Pt₃Fe₃V₂ (space group Pmmm, no. 47), neutral vanadium on the iron site (site 1 of 3), 32 atoms per supercell, pure elements as reference | r2SCAN (remark: doubtful) | defect formation energy 0.39 eV
D88 pentatitanium trisilicide, carbon at the silicon position (C_{Si}), doped with 16.7% carbon | LDA (VWN) | near-Fermi-level density of states (DOS, window half-width ≈ 0.4 eV) 0.721 states/eV per atom
3R-CuLaO₂, phosphorus at the copper position (P_{Cu}), 1 out of 8 | PBEsol | substitution energy -0.75 eV
AlIn₇PAs₇ (space group Pmm2, no. 25), neutral phosphorus on the indium site (P_{In}) (site 4 of 7), 32 atoms per supercell, pure elements as reference | MS1 (remark: doubtful: it includes the strain energy of another functional's geometry) | defect formation energy 2.36 eV
SnRh₃ (100) surface (space group I4/mmm, no. 139), film 4.0 angstroms in thickness | WC | near-Fermi-level density of states (DOS, window half-width ≈ 0.2 eV) 1.635 states/eV per atom
LaKGeS₄ (space group P2₁, no. 4), neutral lanthanum vacancy (V_{La}), 28 atoms per supercell, pure elements as reference | PBEsol | defect formation energy 8.21 eV
Nb₂Te₃ (010) surface (space group P2₁/m, no. 11), film 8.9 angstroms in thickness | PBEsol | WF 4.60 eV
RbSO2H (space group C2/m), Ba substituting for Rb (5-fold site), 1 in 8 | vdW-DF-cx | total magnetization of the cell 1 μ_B | highest spin moment of any atom 0.527 μ_B
BiSbSeTe₂ (space group Cm, no. 8) | vdW-DF (remark: doubtful: the gap is so narrow that the bands may be inverted) | direction-averaged hole mass m_h (harmonic mean) 0.132 m_e
PbAgBr₃ (space group Pm, no. 6), neutral bromine vacancy (V_{Br}) (site 1 of 3), 35 atoms per supercell, pure elements as reference | LDA (remark: doubtful: it includes the strain energy of another functional's geometry) | defect formation energy 3.25 eV
Bi₂TbLi₃ (space group P3̄m1, no. 164) | MACE-MPA-0 (machine-learned potential) | V/N 22.7 Å³ per atom [experiment: volume 22.48 Å³/atom (200 K, diffraction)]
ordered PbSe₀.₆₂₅Te₀.₃₇₅ (space group R3̄m, no. 166), neutral tellurium on the lead site (Te_{Pb}) (site 3 of 4), 48-atom simulation cell | HSE06 | calculated maximum gap around the Fermi energy 0.545 eV | calculated HOMO-LUMO gap 0.545 eV
Cu₂LaSb₂Se₂O₄ (space group I4/mmm, no. 139), cobalt at the copper position (Co_{Cu}), 1 out of 8 | r2SCAN+rVV10 | substitution energy -0.08 eV
GaTi₆C (112̄0) surface (space group R3̄, no. 148), film 3.9 angstroms in thickness | LDA | near-Fermi-level density of states (DOS, window half-width ≈ 0.2 eV) 1.282 states/eV per atom
TiRh2Al8 (space group Immm), neutral Al vacancy (next to 7 Al, 3 Rh and 1 Ti), 33-atom cell, from the pure elements | r2SCAN+SOC (remark: doubtful: it includes the strain energy of another functional's geometry) | defect formation energy 2.27 eV
W₂VGe₃Si₃ (110) surface (space group I4mm, no. 107), film 9.1 angstroms in thickness | GAM | near-Fermi-level density of states (DOS, window half-width ≈ 0.2 eV) 0.708 states/eV per atom
AcHgO6I (space group P312), neutral Hg interstitial, 27-atom cell | r2SCAN | largest host-atom relaxation distance 0.255 Å
CdCaI₄ (space group C2/m, no. 12), two-dimensional structure, 2 monolayers | r2SCAN+D3(BJ) | ionization potential 6.87 eV
Co₂Ir (112̄0) surface (space group P6̄m2, no. 187), film 6.5 angstroms in thickness | PBEsol (remark: not the ground state) | total magnetic moment per atom 1.26 μB/atom
ScRhPtZn (space group F-43m) | r2SCAN | unit-cell edge length a 6.250 Å
La₆As₂SbBi₂P (space group C2/m, no. 12) | PBEsol | E_form -1.31 eV atom⁻¹
BiAu₄Pd₄ (100) surface (space group I4/mmm, no. 139), film 8.7 angstroms in thickness | v2-sregTM | near-Fermi-level density of states (DOS, window half-width ≈ 0.2 eV) 0.504 states/eV per atom
Al₃Pd₄Ti (space group R3̄m, no. 166), germanium at the aluminum position (Ge_{Al}) (site 1 of 2), 1 out of 12 | HSE06 | near-Fermi-level density of states (DOS, window half-width ≈ 0.4 eV) 0.356 states/eV per atom
Al₄Fe₅Si (110) surface (space group P4/mmm, no. 123), film 6.0 angstroms in thickness | vdW-DF2 (remark: doubtful: it includes the strain energy of another functional's geometry) | surface energy per unit area 1.65 J/m^2
Cu₄Pt₃ (112̄0) surface (space group R3m, no. 160), film 6.7 angstroms in thickness | vdW-DF (remark: doubtful: it includes the strain energy of another functional's geometry) | surface energy per unit area 1.84 J/m^2
Ag₄Lu (101) surface (space group I4/m, no. 87), film 10.5 angstroms in thickness | BEEF-vdW | calculated energy band gap 0.00 eV
Cu2ZnSnS4 (space group I-4), Sc substituting for Sn, 1 in 4 | LDA (remark: doubtful: it includes the strain energy of another functional's geometry) | substitution energy -2.70 eV
O'3-sodium nickel oxide (100) surface (space group C2/m, no. 12), film 5.0 angstroms in thickness | PBEsol | highest spin moment of any atom 0.617 μ_B
YCo2Si2 (space group I4/mmm), (100) surface, 5.7 Å film | vdW-DF3-opt2 | near-Fermi-level density of states (DOS, window half-width ≈ 0.2 eV) 0.894 states/eV per atom
Zn₂Pd₃O₈ (space group C2/m, no. 12), neutral zinc on the palladium site (Zn_{Pd}) (site 1 of 2), 26-atom simulation cell | HSE06 | calculated maximum gap around the Fermi energy 1.257 eV | calculated HOMO-LUMO gap 0.319 eV | total magnetization of the cell 2 μ_B | highest spin moment of any atom 0.593 μ_B
TiAl (space group P3m1) | r2SCAN | unit-cell edge length a 2.914 Å | c lattice constant 22.57 Å
ordered Ga₀.₄Al₀.₆P (space group C2, no. 5) | HSE06 | calculated maximum gap around the Fermi energy 2.296 eV | calculated HOMO-LUMO gap 2.296 eV